| formula | symmetry | case | method | calculated direct band gap [eV] | experimental value |
|---|---|---|---|---|---|
| tetragonal yttrium orthovanadate (100) | I4_1/amd | 10.7 Å film | HSE06 hybrid DFT | 4.522 | bulk YVO4 (zircon, I41/amd): band gap = 3.8 eV (single crystal, optical absorption and reflectance) |